- Co2Si (I4/mcm): r2SCAN magnetization M 0.00 Bohr magnetons per atom
- RuCu3O4 (C2/m): r2SCAN (remark: the magnetic order is undecided) magnetization M 0.00 Bohr magnetons per atom
- In2SbSe5 (Pm), no spin: r²SCAN+rVV10 cell volume per atom 27.8 A^3/atom
- PtCuAgS2 (P-4m2): r²SCAN+rVV10 magnetization M 0.00 Bohr magnetons per atom
- Zr3BN5 (P2/m): r2SCAN cell volume per atom 11.9 A^3/atom
- LuLa2B3N6 (P-1): HSE06 theoretical band gap Eg 3.35 eV
- BaB2O4 (R-3c): r²SCAN+rVV10 theoretical band gap Eg 5.03 eV [measured: BaB2O4 (β, R3c): band gap = 6.2 eV]
- Cu3AlTe4 (I-42m), (112) surface: r²SCAN+rVV10 surface energy per unit area 0.49 J/m2
- Ti5Hf2 (R-3m): PBEsol ΔHf 0.06 eV atom⁻¹
- Ca3PN (Pm-3m): r2SCAN cell volume per atom 20.8 A^3/atom [measured: volume = 21.16 Å³/atom (diffraction)]
- Be2B2O5 (C2): HSE06 theoretical band gap Eg 7.96 eV
- WHf2O7 (P21): r²SCAN+rVV10 ΔHf -3.21 eV atom⁻¹